DFT results

PVO$_4$ (Cmmm, No. 65) (under biaxial strain of +2.4% in the (001) plane, other dimensions fixed) was studied in PBEsol, where its computed energy band gap equals 0.00 eV.

Within GLLB-SC, Ti2CO2 (I-4m2) is found to have a computed energy band gap of 1.97 eV.

ZnNiO$_2$ (R$\bar{3}$m, No. 166) was studied in LDA, where its computed energy band gap equals 0.26 eV.

γ-TiCu (P = 2 GPa) was studied in PBE, where its computed energy band gap equals 0.00 eV.

Within LDA, Y$_2$CdS$_4$ thiospinel (+3% biaxial strain parallel to (001)) is found to have a computed energy band gap of 0.83 eV.

A sheet of ZrSiTe was studied in HSE06, where its computed energy band gap equals 0.00 eV.

As measured, unstrained Fe3C (Pnma) has a band gap of 0 eV (a metal, no gap). Fe$_3$C (Pnma, No. 62) (+0.75% biaxial strain parallel to (100)) was studied in LDA, where its computed energy band gap equals 0.00 eV.

CaO$_2$ (I4/mmm, No. 139) was studied in PBE0, where its computed energy band gap equals 5.79 eV.

Experiment gives Cu2O (Pn-3m) a band gap of 2.2 eV (0 K). Within HSE06, cuprite (Cu$_2$O) is found to have a computed energy band gap of 2.10 eV.

Within revPBE, H$_4$NBr (P$\bar{4}$3m, No. 215) is found to have a computed energy band gap of 4.04 eV.

Within HSE06, Au$_2$ZnSnS$_4$ (I$\bar{4}$2m, No. 121) is found to have a computed energy band gap of 0.28 eV.

Within HSEsol, La$_2$Cl$_3$I$_3$ (Amm2, No. 38) (uniaxial [100] strain of -0.75%) is found to have a computed energy band gap of 2.69 eV.

Within PW91, cubic BaFeO3 (Pm-3m) (+1% biaxial strain in the (001) plane) is found to have a computed energy band gap of 0.00 eV.

Within PBE+D3(BJ), a sheet of GaAlTe2 (+1.6% biaxial strain in its plane) is found to have a computed energy band gap of 1.78 eV.

LiSbSe$_2$ (I4$_1$/amd, No. 141) was studied in PBEsol, where its computed energy band gap equals 0.00 eV.

Measurements on SnO2 (P42/mnm) find a band gap of 3.5 eV (approximate). anatase-type SnO$_2$ was studied in HSE06, where its computed energy band gap equals 3.29 eV.

cubic CsPbBr$_3$ was studied in PBE, where its computed energy band gap equals 1.79 eV.

Within r²SCAN, Ru$_4$IrNi$_3$ (Fmm2, No. 42) (-3% biaxial strain parallel to (010)) is found to have a computed energy band gap of 0.00 eV.

TiMoSe4 (P-6m2) (at 6 GPa) was studied in GFN1-xTB (tight binding), where its computed energy band gap equals 0.00 eV.

Experiment gives unstrained SiC (F-43m) a band gap of 2.42 eV (2 K). Within r²SCAN, 3C-SiC (F-43m) (+3% uniaxial strain along [110]) is found to have a computed energy band gap of 1.45 eV.

Within PBEsol, GaAlN$_2$ (P4/mmm, No. 123) (-1.6% biaxial strain parallel to (001)) is found to have a computed energy band gap of 1.05 eV.

As measured, GaTe0.5Se0.5 (alloy, monoclinic, C2/m) has a band gap of 1.8 eV (nanostructure, photoluminescence). Within HSE06@PBE, Ga$_2$TeSe (P3m1, No. 156) (-0.8% biaxial strain parallel to (0001)) is found to have a computed energy band gap of 1.10 eV.

GaScN$_2$ (P3m1, No. 156) was studied in GW (G₀W₀@PBE), where its computed energy band gap equals 2.92 eV.

Within r²SCAN, CdMgS$_2$ (P3m1, No. 156) is found to have a computed energy band gap of 2.54 eV.

Experiment gives Mo2S3Se (alloy, P63/mmc) an optical gap of 1.79 eV (1 layer, photoluminescence). Mo$_2$S$_3$Se (P$\bar{3}$m1, No. 164) (+2% biaxial strain parallel to (0001)) was studied in GFN1-xTB (tight binding) (remark: doubtful: it relaxed to a cell whose proportions differ from the given one's by over 8%), where its computed energy band gap equals 0.56 eV.

Within r²SCAN+D3(BJ)-ATM, CuAsCl4 (C2/m) (on the lattice of CuSbCl4) is found to have a computed energy band gap of 0.18 eV.

In4S5Se (C2) (+1% uniaxial strain along [100], other dimensions held) was studied in LDA (remark: doubtful: the gap is so narrow that the bands may be crossed or inverted), where its computed energy band gap equals 0.14 eV.

Experiment gives InGaO3 (β-Ga2O3 type, C2/m) a band gap of 3.3 eV (approximate). Within SCAN, InGaO$_3$ (R32, No. 155) is found to have a computed energy band gap of 1.92 eV.

Within PBE, Nb$_4$AsP$_3$ (C2, No. 5) (+1.5% shear, axes [001] and [010]) is found to have a computed energy band gap of 0.00 eV.

In the lab, HfTiO4 (orthorhombic, Pbcn) shows an optical gap of 3.42 eV (film, annealed, indirect allowed transition, XPS Hf:Ti 0.38:0.62, optical absorption). Within HSEsol, HfTiO$_4$ (P2$_1$/m, No. 11) is found to have a computed energy band gap of 4.46 eV.

Sc$_5$In$_2$N$_7$ (C2/m, No. 12) was studied in LDA, where its computed energy band gap equals 0.60 eV.

Within HSE06, TaNbC (P-3m1) (-0.75% biaxial strain in the (11-20) plane) is found to have a computed energy band gap of 0.00 eV.